DFT results

compound	space group	system	method	remark	result	experimental value
Fe3Co3LiGe4	R3m	-	GGA-PBE	-	unit-cell parameter a 5.012 Å; c lattice constant 19.12 Å; crystallographic density D_x 7.688 g/cm³; average nearest-neighbor distance 2.421 Å; mean interatomic distance between germanium and its 6 nearest neighbouring atoms 2.468 Å	-
RuCo	P4/mmm	copper incorporated on the ruthenium sublattice, substituted fraction x = 1/16	GGA-PBEsol	-	unit-cell parameter a 2.550 Å; c lattice constant 3.588 Å; mean dopant-site bond length (CN = 12) 2.559 Å; change in average atomic volume -0.462 %	-
Ni2CaO4	C2/c	-	GGA-PBEsol	-	unit-cell parameter a 7.937 Å; unit-cell parameter b 9.450 Å; c lattice constant 5.612 Å	-
SiSn	Ama2	-	r²SCAN	-	unit-cell parameter a 5.277 Å; unit-cell parameter b 6.451 Å; c lattice constant 10.31 Å	-
scandium chromite (ScCrO3)	R3c	-	GGA-PBE	-	unit-cell parameter a 5.198 Å; c lattice constant 13.84 Å	-
ZnHgSe2	R3m	indium incorporated on the mercury sublattice, in-plane biaxial strain of -1%, (0001) orientation (pseudocubic {111}), 1-in-7 substitution	GGA-PBEsol	-	unit-cell parameter a 4.108 Å; c lattice constant 20.88 Å; mean dopant-site bond length (CN = 4) 2.605 Å; change in average atomic volume 0.727 %	-
Al2CuS4	-	zinc incorporated on the aluminum sublattice (4-fold site) in a sheet, substituted fraction x = 1/8	GGA-PBEsol	-	unit-cell parameter a 3.533 Å; z_max − z_min of the atomic positions 9.129 Å; mean dopant-site bond length (CN = 4) 2.290 Å; areal strain based on area per atom -0.592 %	-
calcium lanthanum sulphide (CaLa2S4)	I-42d	sodium incorporated on the calcium sublattice, substituted fraction x = 1/4	r²SCAN	-	unit-cell parameter a 8.660 Å; c lattice constant 8.786 Å; mean dopant-site bond length (CN = 8) 3.070 Å; change in average atomic volume -0.089 %	-
CoFe4	R-3m	manganese incorporated on the cobalt sublattice, 25% Mn doping	GGA-PBE	-	unit-cell parameter a 4.015 Å; c lattice constant 12.30 Å; mean dopant-site bond length (CN = 8) 2.448 Å; change in average atomic volume -1.032 %	-
AlCuSSe	R3m	platinum incorporated on the copper sublattice, 25% Pt doping	r²SCAN	-	unit-cell parameter a 3.840 Å; c lattice constant 19.31 Å; mean dopant-site bond length (CN = 3) 2.350 Å; change in average atomic volume 1.834 %	-
Al2AsSb	R3m	tin incorporated on the aluminum sublattice (next to 3 As and 1 Sb), substituted fraction x = 1/14	GGA-PBE	-	unit-cell parameter a 4.277 Å; c lattice constant 20.78 Å; mean dopant-site bond length (CN = 4) 2.821 Å; change in average atomic volume 2.288 %	-
Ga2In2PAs3	Cm	-	GGA-PBEsol	-	unit-cell parameter a 13.72 Å; unit-cell parameter b 4.112 Å; c lattice constant 7.122 Å; crystallographic density D_x 5.243 g/cm³; average nearest-neighbor distance 2.478 Å; interaxial angle β in the conventional cell 99.98 degrees	-
zincblende zinc telluride	-	-	GGA-PBE	-	unit-cell parameter a 6.163 Å; crystallographic density D_x 5.476 g/cm³; average nearest-neighbor distance 2.669 Å; shortest interatomic distance 2.669 Å	a = 6.082 Å (zincblende, 298 K), density 5.636 g/cm³ (300 K)
Ga2InScO6	R3	tin incorporated on the gallium sublattice (site 2 of 2), 25% Sn doping	GGA-PBE	-	unit-cell parameter a 5.366 Å; c lattice constant 14.29 Å; mean dopant-site bond length (CN = 6) 2.216 Å; change in average atomic volume 4.675 %	-
In2ScYN4	R-3m	-	GGA-PBE	-	unit-cell parameter a 3.363 Å; c lattice constant 31.92 Å	-
CrLi2O3	Cc	-	GGA-PBE	-	unit-cell parameter a 5.181 Å; unit-cell parameter b 8.444 Å; c lattice constant 5.003 Å; crystallographic density D_x 3.764 g/cm³; average nearest-neighbor distance 1.954 Å; interaxial angle β in the conventional cell 113.3 degrees	-
SnGe	P3m1	indium incorporated on the tin sublattice (site 2 of 3), substituted fraction x = 1/12	GGA-PBEsol	-	unit-cell parameter a 4.289 Å; c lattice constant 10.78 Å; mean dopant-site bond length (CN = 4) 2.713 Å; change in average atomic volume -0.626 %	-
Al2PAs	Cm	Sn substituting for As (site 2 of 3), 1 in 18	GGA-PBEsol	-	unit-cell parameter a 20.59 Å; unit-cell parameter b 3.923 Å; c lattice constant 6.866 Å; mean dopant-site bond length (CN = 4) 2.611 Å; change in average atomic volume 0.722 %	-
rocksalt sodium bromide	Fm-3m	-	GGA-PBEsol	-	unit-cell parameter a 5.929 Å	a = 5.96 Å (rock-salt (B1), 298 K)
TaYSe6	Pm	-	PBE+D3(BJ)	-	unit-cell parameter a 5.293 Å; unit-cell parameter b 3.608 Å; c lattice constant 9.595 Å; crystallographic density D_x 6.771 g/cm³; average nearest-neighbor distance 2.612 Å; interaxial angle β in the conventional cell 95.61 degrees	-
scandium orthoaluminate (ScAlO3)	R3c	hafnium incorporated on the scandium sublattice, substituted fraction x = 1/8	GGA-PBEsol	-	unit-cell parameter a 5.079 Å; c lattice constant 13.18 Å; mean dopant-site bond length (CN = 6) 2.103 Å; change in average atomic volume 0.690 %	-
W2SeTe3	Pm	-	r²SCAN+D3(BJ)	-	unit-cell parameter a 6.252 Å; unit-cell parameter b 3.431 Å; c lattice constant 13.97 Å	-
wurtzite gallium monoarsenide	-	tin incorporated on the gallium sublattice, substituted fraction x = 1/24	DFT-LDA	-	unit-cell parameter a 3.976 Å; c lattice constant 6.520 Å; mean dopant-site bond length (CN = 4) 2.607 Å; change in average atomic volume 1.674 %	-
TaN	P-62m	-	GGA-PBEsol	-	unit-cell parameter a 5.182 Å; c lattice constant 2.899 Å; crystallographic density D_x 14.40 g/cm³; average nearest-neighbor distance 2.078 Å; mean interatomic distance between tantalum and its 3 nearest neighbouring atoms 2.116 Å	a = 5.191, c = 2.906 Å (ε, hexagonal), density 14.1 g/cm³ (hexagonal, directly measured, not X-ray density)
B20-type manganese monogermanide	-	-	GGA-PBEsol	-	unit-cell parameter a 4.686 Å; crystallographic density D_x 8.236 g/cm³; average nearest-neighbor distance 2.388 Å; shortest interatomic distance 2.388 Å	a = 4.795 Å (cubic B20, 300 K, synchrotron powder X-ray diffraction)
Au2Ba	P6/mmm	-	r²SCAN	-	unit-cell parameter a 4.834 Å; c lattice constant 4.209 Å	a = 4.804, c = 4.119 Å (diffraction)
NiBe4Si	F-43m	arsenic incorporated on the silicon sublattice, substituted fraction x = 1/8	GGA-PBEsol	-	unit-cell parameter a 5.961 Å; mean dopant-site bond length (CN = 16) 2.563 Å; change in average atomic volume 1.341 %	-
PbGaTa6	Pm-3	-	GGA-PBE	-	unit-cell parameter a 5.291 Å	-
SnGe2O6	C2	-	GGA-PBE	doubtful	unit-cell parameter a 7.374 Å; mean interatomic distance between germanium and its 4 nearest neighbouring atoms 1.777 Å	-
hafnium dioxide (HfO2)	P42/nmc	lanthanum incorporated on the hafnium sublattice, +0.75% (001) epitaxial strain, dopant fraction 1/8	GGA-PBE	-	unit-cell parameter a 3.616 Å; c lattice constant 5.463 Å; mean dopant-site bond length (CN = 4) 2.405 Å; change in average atomic volume 4.790 %	-
Al3Ga3N5P	P3m1	lead incorporated on the aluminum sublattice (site 2 of 3), substituted fraction x = 1/9	r²SCAN	-	unit-cell parameter a 3.278 Å; c lattice constant 16.41 Å; mean dopant-site bond length (CN = 4) 2.449 Å; change in average atomic volume 3.949 %	-
AgKCs2F6	Fm-3m	barium incorporated on the potassium sublattice, substituted fraction x = 1/4	GGA-PBEsol	-	unit-cell parameter a 9.243 Å; mean dopant-site bond length (CN = 6) 2.431 Å; change in average atomic volume 2.540 %	-